{"formula": "FeMnKSe3", "sg": "C2221", "xc": "r2SCAN", "average volume per atom [A^3/atom]": 27}
{"formula": "Bi2Au2Li3Na", "sg": "Pm", "xc": "PBE", "average volume per atom [A^3/atom]": 23}
{"formula": "BaMg2Ag2", "sg": "I4/mmm", "xc": "PBE", "average volume per atom [A^3/atom]": 27}
{"formula": "ReCrLa2N6", "sg": "Fm-3m", "case": "no spin", "xc": "r2SCAN", "average volume per atom [A^3/atom]": 12}
{"formula": "MoYSbO6", "sg": "P21", "xc": "PBE", "average volume per atom [A^3/atom]": 18}
{"formula": "GaRh4Mn2Sb", "sg": "P4/mmm", "xc": "r2SCAN", "average volume per atom [A^3/atom]": 15}
{"formula": "RbGaSnTe4", "sg": "I222", "case": "no spin", "xc": "r²SCAN+rVV10", "average volume per atom [A^3/atom]": 39}
{"formula": "RuLiCs2I6", "sg": "P-3m1", "xc": "r²SCAN+rVV10", "average volume per atom [A^3/atom]": 38}
{"formula": "BiK3Br6", "sg": "R3", "xc": "r²SCAN+rVV10", "average volume per atom [A^3/atom]": 38}
{"formula": "BaSnS2", "sg": "R-3m", "xc": "r²SCAN+rVV10", "average volume per atom [A^3/atom]": 29, "experiment": "BaSnS2 (P21/c): volume = 28.57 Å³/atom (diffraction)"}
{"formula": "Hf4ReOs4Sn", "sg": "R-3m", "xc": "r2SCAN", "average volume per atom [A^3/atom]": 17}
{"formula": "NaCrS2", "sg": "P63mc", "xc": "PBE", "average volume per atom [A^3/atom]": 18, "experiment": "NaCrS2 (R-3m): volume = 17.67 Å³/atom (4 K, diffraction)"}
{"formula": "Ba2ThTiO6", "sg": "Fm-3m", "xc": "r2SCAN", "average volume per atom [A^3/atom]": 16}
{"formula": "Bi3CrO6", "sg": "P21/m", "xc": "r²SCAN+U", "average volume per atom [A^3/atom]": 17}
{"formula": "phosphorus trioxide", "sg": "Cmcm", "xc": "r²SCAN+D4", "average volume per atom [A^3/atom]": 16, "experiment": "P4O6 (P21/m): volume = 16.60 Å³/atom (diffraction)"}
{"formula": "Zn2CuRh", "sg": "P4/mmm", "xc": "r2SCAN", "average volume per atom [A^3/atom]": 13}